Crystal  Space group  measured  Functional  Result
MgIr8Al7  P4/mmm, No. 123  -  DFT (r2SCAN)  volume per atom 13.5 Å³ per atom
Re4Al7Ge  P3212, No. 153  -  DFT (r2SCAN)  bulk modulus K 198 GPa
ZrO2  P42/nmc  -  a photodiode's simulation (drift-diffusion, with HSE06's gap and AMSET on r²SCAN's bands)  bandwidth (BW) as a photodiode 4.38 GHz; product of 3 dB bandwidth and QE 4.38 GHz; saturation current density J_sat 2870.1 A/cm²; quantum efficiency under 193 nm illumination 100 %
NbMo3N  P4/nmm, No. 129  -  DFT (r2SCAN)  bulk modulus K 290 GPa
LiBa2GaP2Se (118) surface  I-4m2, No. 119  -  DFT (r2SCAN)  surface formation energy 0.59 J m-2
LiCu2Mn6Te9  Pmmn  -  r²SCAN+DMFT at 600 K with no U on the anions and a fixed double counting  visible light transmittance of a 10 nm metal film (DMFT) 54 %; energy gap of the paramagnetic phase in the DMFT optical-response calculation 0.0 eV; DMFT optical spectral weight below 0.5 eV relative to band theory 53 %; α(5000 nm) from DMFT 11.6 per μm; DMFT reflectance at 5000 nm 63 %; DMFT solar absorptance of a flat surface 67 %
K2Zn3SnP4  Cm  -  DFT (r2SCAN)  BTE-calculated LTC along the a axis at room temperature using r2SCAN 1.28 W/(m K); b-axis lattice thermal conductivity at room temperature from the Boltzmann transport equation with r2SCAN 3.10 W/(m K); κL along c at room temperature (r2SCAN-BTE) 2.72 W/(m K); cutoff MFP giving half of the total lattice thermal conductivity at room temperature by the BTE with the r2SCAN meta-GGA 17.4 nm; directionally averaged lattice thermal conductivity κl at room temperature for a monoisotopic composition (Peierls–Boltzmann equation, r2SCAN) 2.31 W/(m K); 4-phonon to total scattering rate ratio for heat-carrying modes (phonon BTE, r2SCAN, 300 K) 22.0 %
ZrNb5InSb  Pmm2, No. 25  -  r²SCAN+rVV10  shear modulus 40 GPa
TlYS4  I4/mcm, No. 140  -  r²SCAN+rVV10  calculated E_gap 1.26 eV
2H-MoSe2  P63/mmc  -  r²SCAN+rVV10  sliding energy barrier 2.75 meV Å⁻²; energy barrier for interlayer sliding at the more resistant gap if two exist 2.75 meV Å⁻²
Fe3Sn  Pm-3m, No. 221  Fe3Sn (P63/mmc): volume 13.98 Å³/atom (diffraction)  DFT (r2SCAN)  volume per atom 14.0 Å³ per atom
Cs7Rb2AuO  Cmcm, No. 63  -  DFT (r2SCAN)  density 2.52 g/cm^3; energy above the convex hull of competing phases 47 meV atom⁻¹; E_coh 1.49 eV per atom; D(EF) 0.70 per eV per atom